DFT results

compound  space group  system  functional  result  expt.
WCrB  P-62m  -  DFT (PBE)  shear modulus of elasticity 194 GPa; Young modulus 484 GPa  -
tetragonal Tl2Sn3Te10  I422  -  r2SCAN meta-GGA  heat of formation -0.17 eV per atom  -
hexagonal LaFe2Co3  P6/mmm  -  DFT (PBE)  net spin moment 1.48 μ_B/atom  -
B32 sodium thallide  -  -  DFT (PBEsol)  mean atomic volume 26.2 Å3/atom  volume 26.19 Å³/atom (diffraction)
orthorhombic Hf3Ni2Sn3  Cmcm  -  DFT (PBE)  mean atomic volume 19.1 Å3/atom  -
BaHf(BO3)2  C2/c  -  DFT (PBE)  heat of formation -2.86 eV per atom  -
ZrNiP  P63/mmc  -  r2SCAN meta-GGA  mean atomic volume 14.7 Å3/atom  -
MnB2O4  C2/c  double counting: following, kelvin: 600  PBEsol+DMFT at 600 K, paramagnetic  computed energy gap of the paramagnetic state from dynamical mean-field theory 6.2 eV; largest persistent on-site moment along one axis in the paramagnetic DMFT solution 4.9 μ_B; largest equal-time local moment along one axis in DMFT 4.89 μ_B  -
monoclinic TlCr5Te6Se2  C2/m  -  DFT (PBE)  net spin moment 1.07 μ_B/atom  -
Ca5Pt2Cd  I4/mcm  -  r2SCAN meta-GGA  density 5.24 g/cm3; energy relative to competing phases -18 meV atom⁻¹; density of states at the Fermi level 0.48 per eV per atom  -
Sb2OCl8  P-1  -  r²SCAN+D3  density 3.00 g/cm3  -
hexagonal PuPtAs  P63/mmc  -  r2SCAN meta-GGA  density 13.47 g/cm3; energy relative to competing phases -115 meV atom⁻¹; cohesive energy per atom 5.14 eV per atom; density of states at the Fermi level 0.04 per eV per atom  -
tetragonal NaMgP  P4/nmm  -  DFT (PBE)  heat of formation -0.64 eV per atom  -
RbZn3As3  Pm-3n  element: Rb  PBEsol, harmonic  minimum PBEsol ω_opt at Γ (< 0 if imaginary) 47 1/cm; highest Γ-point phonon frequency without LO-TO splitting (PBEsol) 268 1/cm; PBEsol frequency of the softest cell-doubling mode (negative values denote imaginary modes) -28 1/cm; most negative phonon frequency (PBEsol, 0 if no imaginary modes) -28 1/cm; ω_max (PBEsol phonons) 268 1/cm  -
cubic TiIrP  F-43m  -  DFT (PBE)  mean atomic volume 16.3 Å3/atom  -
Cr2MnCoP2  P21/m  -  r2SCAN meta-GGA  heat of formation -0.55 eV per atom  -
monoclinic Y(BH4)Br2  C2/c  -  r²SCAN+rVV10  density 3.30 g/cm3; energy relative to competing phases -12 meV atom⁻¹; cohesive energy per atom 3.81 eV per atom  -
tetragonal ScZr2Sb  P42/mmc  (100) surface  r2SCAN meta-GGA  surface formation energy 1.39 J/m2  -
rhombohedral CoPtO3  R-3  -  r²SCAN+U  maximum atomic magnetic moment μ_max 2.55 μ_B; μ_0M 0.00 T; energy gain of the FM state over the most stable alternative spin configuration -5 meV per magnetic atom  -
ScCuGe  P63mc  -  r2SCAN meta-GGA  heat of formation -0.71 eV per atom  -
Cs3Au3As2  R-3m  -  r²SCAN+rVV10  lowest optical phonon frequency at Γ 40 1/cm; maximum zone-center phonon frequency with LO-TO splitting 227 1/cm  -
tetragonal MnNiPd  I4mm  -  r2SCAN meta-GGA  maximum atomic magnetic moment μ_max 3.81 μ_B; μ_0M 0.00 T; magnitude of the spin polarization at the Fermi level 0.0 %; energy gain of the FM state over the most stable alternative spin configuration -22 meV per magnetic atom  -
orthorhombic BaFeF4  Cmc21  -  r²SCAN+U  heat of formation -3.38 eV per atom  -
monoclinic Y4MnS7  Cm  -  r2SCAN meta-GGA  mean atomic volume 22.0 Å3/atom  -